| crystal | space group | functional | remark | result | measured |
|---|---|---|---|---|---|
| KNaMg2H6 | P-31m, no. 162 | hybrid DFT (HSE06) | - | theoretical VBM–CBM gap 4.54 eV | - |
| alpha-Zr | P63/mmc, no. 194 | DFT (PBE) | - | compression modulus 94 GPa | bulk modulus = 91 GPa (polycrystal, crystal bar) |
| SrGa2Se4 | Cc, no. 9 | r2SCAN+D3 | - | crystallographic density Dx 4.79 g/cc; formation energy with respect to competing phases 37 meV/atom | - |
| ZrTiF6 | R-3, no. 148 | r2SCAN+rVV10 | - | crystallographic density Dx 3.16 g/cc; formation energy with respect to competing phases 77 meV/atom; cohesive energy Ec 5.74 eV per atom | - |
| Na2Mn3O7 | P-1 | r2SCAN+U | the magnetic order is undecided | maximum magnetic moment on an individual atom 2.60 μ_B; magnetic polarization J 0.76 T; FM stabilisation energy against the most favourable competing order 0.0 meV per magnetic atom | - |
| NaFeCrF6 | P1, no. 1 | DFT (PBE) | - | crystallographic density Dx 3.42 g/cc; formation energy with respect to competing phases 33 meV/atom; cohesive energy Ec 4.33 eV per atom; DOS at EF 0.16 per eV per atom | - |
| MnFeVO6 | P21, no. 4 | r2SCAN+U | - | volume 9.8 Å³/atom | - |
| KLiCdS2 | I-4m2, no. 119 | r2SCAN+rVV10 | - | crystallographic density Dx 3.25 g/cc; formation energy with respect to competing phases 26 meV/atom; cohesive energy Ec 3.22 eV per atom | - |
| UNpSe5 | P42mc, no. 105 | DFT (r2SCAN) | - | maximum magnetic moment on an individual atom 3.63 μ_B; magnetic polarization J 0.41 T; Fermi-level spin polarization magnitude 68 %; FM stabilisation energy against the most favourable competing order 5 meV per magnetic atom | - |
| CaPdF6 | R-3 | hybrid DFT (HSE06) | - | theoretical Eg^dir 4.52 eV | - |
| La3NiO6 | P2/m, no. 10 | DFT (r2SCAN) | - | volume 14.9 Å³/atom | - |
| LiNiO2 | P-1, no. 2 | r2SCAN+U+rVV10 | - | theoretical VBM–CBM gap 0.24 eV | LiNiO2 (R-3m): band gap = 0.4 eV (powder) |
| Ag7O4 | R-3m, no. 166 | DFT (r2SCAN) | - | volume 18.4 Å³/atom | - |
| NaFeZr2F11 | C2/m, no. 12 | DFT (r2SCAN) | - | theoretical VBM–CBM gap 1.22 eV | - |
| Ag2TeBr6 | R-3, no. 148 | r2SCAN+D4 | - | volume 29.6 Å³/atom | - |
| Fe2O3 | I212121, no. 24 | r2SCAN+U | - | ΔEf -1.66 eV per atom | Fe2O3 (trigonal, R-3c): formation enthalpy = -1.704 eV/atom (293 K) |